Computed values

PET-OMat-S (machine-learned potential) gives rock salt yttrium monosulphide a mean atomic volume of 21.1 Å³ per atom. When it is measured, the volume is 20.65 Å³/atom (diffraction). GGA-PBE gives niobium monoarsenide in No. 109 a mean atomic volume of 17.7 Å³ per atom. Measurements on NbAs (I41md) find a volume of 17.39 Å³/atom (diffraction). PBE+D3(BJ) gives Sb4S3Se3 in Pm (+2.4% biaxial strain in the (001) plane) a mean atomic volume of 25.5 Å³ per atom. GGA-PBEsol gives wurtzite AlN in P63mc (+2% uniaxial strain along [0001]) a mean atomic volume of 10.7 Å³ per atom. When unstrained AlN (P63mc) is measured, the volume is 10.43 Å³/atom (diffraction).